Simulation summary

With DFT-HSE06, we obtain for Ag2CdSiSeTe3 [Cm, #8] a computed Eg^dir of 1.097 eV. As measured, MgZnO2 (alloy, P63mc) has a band gap of 4.5 eV (film). Calculations on MgZnO2 [P-4m2, #115] (at 1.5 GPa) with DSH yield a computed Eg^dir of 5.142 eV. With DFT-HSE06, we obtain for HgZn3Se2Te2 [R3m] (-1% uniaxial strain along [1-100]) a computed Eg^dir of 0.431 eV, a strain energy of 0.527 meV atom⁻¹ and an axial stress under uniaxial loading (tensile positive) of -0.617 GPa. Calculations on Sn2Ge3SeTe4 [R3m, #160] with revPBE0+SOC yield a computed Eg^dir of 1.021 eV. Calculations on K2NaAg3Sb2 [R-3m, #166] with DFT-HSE06 yield a computed Eg^dir of 1.530 eV. Calculations on CaLaZnSbO6 [Cm] with DFT-HSE06 yield a computed Eg^dir of 4.329 eV. With DFT-HSE06, we obtain for SnSi2 [I-4m2, #119] (on the lattice of GeSi2) a computed Eg^dir of 0.553 eV. Calculations on Ag2TiSeTe2 [Cmc21, #36] with DFT-HSE06 yield a computed Eg^dir of 0.959 eV and a harmonic mean of the directional hole effective masses of 0.521 m0. Calculations on Ca4AsSeSCl [I-4m2, #119] (-0.5% uniaxial strain along [100]) with B3LYP yield a computed Eg^dir of 2.657 eV. With WC+SOC, we obtain for BaCaPBr [R3m, #160] (on the lattice of BaCaPCl) a computed Eg^dir of 1.327 eV. With DFT-PBEsol, we obtain for InAl2NP2 [I-4m2, #119] (+2.25% shear strain between [100] and [001]) a computed Eg^dir of 0.316 eV. Calculations on Sr2OI2 [Ibam, #72] (+2% biaxial strain in the (100) plane, other dimensions held) with DFT-HSE06 yield a computed Eg^dir of 4.334 eV. With GW (G₀W₀@r2SCAN), we obtain for HfSSe [P3m1, #156] (at 8 GPa) a computed Eg^dir of 1.805 eV. With HSE12s, we obtain for Mg3Zn2Se2Te3 [Imm2] (on the lattice of Cd3Zn2Se2Te3) a computed Eg^dir of 2.513 eV. Calculations on RbCsCd2As2 [P-3m1, #164] (on the lattice of RbCsZn2As2) with DFT-HSE06 yield a computed Eg^dir of 0.656 eV. In the lab, unstrained MgGeO3 (Pbca) shows an optical gap of 5.68 eV (polycrystal, 295 K, diffuse reflectance). With ωB97X, we obtain for ilmenite-type MgGeO3 [R-3, #148] (+1% uniaxial strain along [0001]) a computed Eg^dir of 11.15 eV. When BN (hexagonal (layered), P63/mmc) is measured, the smallest direct gap is 6.42 eV (film, 300 K, photocurrent excitation spectroscopy). Calculations on h-BN (+2.4% biaxial strain in the (0001) plane) with rev-vdW-DF2 yield a computed Eg^dir of 4.376 eV. With DFT-HSE06, we obtain for RuGe2 [C2/m] (+0.5% uniaxial strain along [100]) (remark: doubtful) a computed Eg^dir of 0.571 eV. Calculations on GaAl2P3 [Imm2] with DFT-r2SCAN yield a computed Eg^dir of 2.227 eV. With r2SCAN+rVV10+SOC, we obtain for Ba4Pb2BiAsSb2 [Pm] (remark: doubtful: the gap is so narrow that the bands may be crossed or inverted) a computed Eg^dir of 0.172 eV. Calculations on 2H-CuAlO2 [P63/mmc, #194] (+1.6% biaxial strain in the (10-10) plane, other dimensions held) with DFT-HSE06 yield a computed Eg^dir of 3.967 eV, a strain energy of 8.099 meV atom⁻¹ and an average in-plane stress (tensile positive) of 7.817 GPa. Calculations on TiSi2C3 [P3m1, #156] (at 10 GPa) with GW (G₀W₀@PBE) yield a computed Eg^dir of 1.847 eV. With M06-2X, we obtain for GaAl6P7 [R3m, #160] (on the lattice of GaAl6As7) a computed Eg^dir of 4.765 eV. With evGW0@r2SCAN, we obtain for Na2MgHgF6 [R3, #146] (-0.5% uniaxial strain along [1-100]) a computed Eg^dir of 7.163 eV. Calculations on Cd2SnSSe2 [P3m1, #156] (on the lattice of Cd2ZnSSe2) with DFT-HSE06 yield a computed Eg^dir of 1.411 eV. As measured, unstrained ZnTe (F-43m) has a band gap of 2.39 eV (2 K). Calculations on ZnTe (+1% uniaxial strain along [111]) with LDA+SOC yield a computed Eg^dir of 0.940 eV. With mBJ, we obtain for zinc-blende BeS [F-43m, #216] (at 1.5 GPa) a computed Eg^dir of 6.775 eV. With DFT-HSE06, we obtain for Mg2CdZn2S5 [I-4m2, #119] (+3% biaxial strain in the (001) plane) a computed Eg^dir of 3.241 eV. With DFT-HSE06, we obtain for MgAl2Se4 [Cccm, #66] a computed Eg^dir of 2.493 eV. Calculations on LiBaAs [P63/mmc] with GW (G₀W₀@HSE06) yield a computed Eg^dir of 1.824 eV. Calculations on CsKLa2O4 [P-6m2, #187] with DFT-HSE06 yield a computed Eg^dir of 4.462 eV. With r2SCAN0, we obtain for MgGeS2 [P63mc, #186] a computed Eg^dir of 3.660 eV.